Compound, Space group, Case, measured, Functional, Remark, Calculated smallest direct gap [eV]
carbon dioxide, P6322, -, -, PBE, -, 5.726
ordered Sc0.75Al0.25N, I4/mmm, "under biaxial strain of +1% in the (001) plane, other dimensions fixed", -, PBE, -, 0.389
titanium orthosilicate, Cmmm, "biaxial ε_∥ = +2%, (001) plane", -, GW (G0W0 from PBEsol), -, 2.865
Cs4HfTiCl12, R-3m, at 8 GPa, -, HSEsol, -, 3.475
ScBN2, P3m1, -, -, GW (G0W0 from PBE), -, 3.198
lead zirconate titanate 50/50, Pmm2, "under biaxial strain of +1.6% in the (001) plane, other dimensions fixed", -, WC, -, 2.279
CuTaS3, Pnma, +1% biaxial strain in the (001) plane, unstrained CuTaS3 (Pnma): band gap = 1.24 eV (photoluminescence), PBEsol, -, 0.439
beta-copper monochloride, -, uniaxially strained by -1.6% along [1-100], unstrained CuCl (F-43m): band gap = 3.4 eV, PBE, -, 0.568
scandium orthotantalate, Cmmm, "under biaxial strain of -3.6% in the (001) plane, other dimensions fixed", -, SCAN, -, 3.068
Hg4SSe2Te, P3m1, -, -, PBE0, "doubtful: the k-mesh, or the interpolation on it, may be too coarse", 0.702
magnesium monosulfide, F-43m, -, -, HSE06, -, 4.443
lithium metaniobate, P21/c, -, "LiNbO3 (R3c): smallest direct gap = 3.9 eV (single crystal, 298 K, direct transition)", HSE06, -, 4.950
Ba3SrNb2O9, P63/mmc, pressurized to 6 GPa, -, HSE06@PBE, -, 5.224
ZrSnS4, -, "sheet, +1.5% uniaxial strain in its plane, at right angles to a shortest lattice vector", -, PBEsol, -, 0.817
2H-CuAlO2, P63/mmc, -, -, PBE, -, 2.498
CdI2-type MgI2, P-3m1, +2% biaxial strain in the (0001) plane, -, r²SCAN+D3(BJ), -, 4.301